HSE12 predicts that rock-salt tin(II) telluride (-2.4% uniaxial strain along [001]) has an atomic volume of 31.4 A^3/atom. In experiments on unstrained SnTe (Fm-3m), the volume is 31.55 Å³/atom (diffraction).
PBEsol predicts that Fe5B2 (space group C2/c) has an electronic density of states near the Fermi level (within about 0.4 eV) of 0.830 states/eV per atom, a spin polarization near the Fermi level of -12.54 %, a shear modulus (VRH average) of 112.4 GPa, a Young's modulus E in the Hill approximation of 289.8 GPa, a largest atomic spin magnetic moment of 2.146 μB and a Hill-averaged Poisson ratio of 0.289.
SevenNet-l3i5 (machine-learned potential) predicts that BiInF6 (bismuth indium fluoride) (space group P-3) (remark: doubtful: it relaxed to a cell whose proportions differ from the given one's by over 8%) has a shear modulus (VRH average) of 14.28 GPa, a Young's modulus E in the Hill approximation of 30.76 GPa, a frequency of the highest optical mode at Γ in the computed cell of 557.6 1/cm, an energy difference ΔE with respect to the R-3 ordered configuration of 5.364 meV atom⁻¹, a Hill-averaged Poisson ratio of 0.077 and a polycrystalline longitudinal sound velocity of 2.546 km/s.
PBEsol predicts that L12 TaCo3 has an elastic modulus C44 of 191.8 GPa, a Hill-averaged Poisson ratio of 0.268, a polycrystalline longitudinal sound velocity of 6.079 km/s, a polycrystalline transverse sound velocity of 3.424 km/s and a Debye temperature Θ_D from the average sound velocity of 501.8 K.
PBEsol gives SmBi2O4Cl (space group P4/mmm) a magnetic moment of 0.62 μB per atom.
WC predicts that copper iron sulfide (space group P-4m2) (on the lattice of CuAlS2) has a calculated energy gap of 0.00 eV. Experiment gives unstrained CuFeS2 (chalcopyrite, I-42d) a band gap of 0.53 eV.
HSE06 predicts that BiAs2InSe2Te4 (space group Pm) (+3% biaxial strain in the (001) plane) has a calculated smallest direct gap of 0.661 eV.
HSE06 gives Mg6GeO8 (space group Fm-3m) (-1.6% biaxial strain in the (001) plane) a CBM effective mass of 0.37 mₑ.